- CsKCdSe2 in P-4m2: DFT-LDA computed bandgap energy 0.87 eV
- Sn₃Ge₄Se₄Te₃ in R3m: GGA-PBE (remark: doubtful: it includes the strain energy of another functional's geometry) enthalpy of formation -0.22 eV/atom
- Nb₂Si₃C₃Sn₂ in R3m: GGA-PBEsol mean density of states in a window of roughly ±0.2 eV centred on E_F 0.568 states/eV per atom
- tetragonal WB, under biaxial strain of -1.6% in the (001) plane: GGA-PBEsol average volume per atom 10.1 Å³ per atom; vs measured: unstrained WB (I41/amd): volume = 10.27 Å³/atom (diffraction)
- W3Mo in P-1: SCAN (remark: doubtful: it includes the strain energy of another functional's geometry) total energy with respect to the P2/m-ordered phase -0.930 meV/atom
- Fe-Pd compound FePd in R-3m, under biaxial strain of -1% in the (10-10) plane: GGA-PBE mean density of states in a window of roughly ±0.2 eV centred on E_F 0.944 states/eV per atom, avg. Fermi velocity v_F 3.637 10⁵ m/s, spin polarization near E_F -70.85 %, largest local magnetic moment (spin contribution) 3.001 μB, strain energy 2.486 meV/atom, average in-plane stress (tensile positive) -2.826 GPa; vs measured: unstrained FePd (CuAuI type, P4/mmm): ordered moment = 2.85 μB (for Fe)
- NbOS in Cmmm, P = 8 GPa: GGA-PBE average volume per atom 14.9 Å³ per atom
- Si₆Ge₅Sn in P3m1, uniaxial strain ∥ [0001]: +2%: GFN1-xTB (tight binding) mean density of states in a window of roughly ±0.4 eV centred on E_F 0.107 states/eV per atom
- dhcp Al in P63/mmc: r²SCAN bulk modulus K 92 GPa; vs measured: Al (Fm-3m): bulk modulus = 75 GPa (adiabatic)
- sodium rhodium mercury silicide (Na₄Rh₂HgSi) in R3m: PET-OMAD-S (machine-learned potential) lowest ω_opt(Γ) (< 0 if imaginary) 56.78 cm-1
- indium selenide (InSe), two-dimensional (2D) nanosheet, strained +2.4% along both in-plane axes: GGA-PBE computed lowest direct bandgap 1.142 eV
- Ti-Nb-Ru compound Ti₃Nb₂Ru₅ in P2/m, uniaxial strain ∥ [100]: +0.8%: GGA-PBEsol computed bandgap energy 0.00 eV